Computed values

When FrOCN (space group Ima2) is calculated with r²SCAN, the energy above the ground-state hull is 0.0 meV atom⁻¹, the theoretical density is 4.84 g/cm³ and the formation energy with SOC is -1.043 eV per atom.
When rhombohedral K4S8ScY3 (space group R-3m, No. 166) is calculated with r2SCAN+rVV10, the NN Sc–S separation is 2.65 Å, the NN Y–S separation is 2.74 Å and the NN K–S separation is 3.13 Å.
We ran r2SCAN+rVV10 on rhombohedral Bi2Se3 (space group R-3m) and found that its G is 20.4 GPa, its Young's modulus E is 50.8 GPa, its Poisson's ratio is 0.25, its theoretical density is 7.48 g/cm³, its bulk modulus −V(∂P/∂V) is 30.2 GPa and its universal anisotropy factor AU is 1.6. Experiment gives it a density of 7.51 g/cm³ (tetradymite) and a bulk modulus of 53 GPa (rhombohedral tetradymite, 300 K, high-pressure powder XRD). Experiment gives Bi2Se3 (R-3m) a Young's modulus of 110.2 GPa (Se-deficient, Bi-rich, c-axis-oriented film on InP(111), nanoindentation).
When Cs2Pt3USe6 (space group Fmmm) is calculated with HSE, the calculated band-gap energy is 1.76 eV.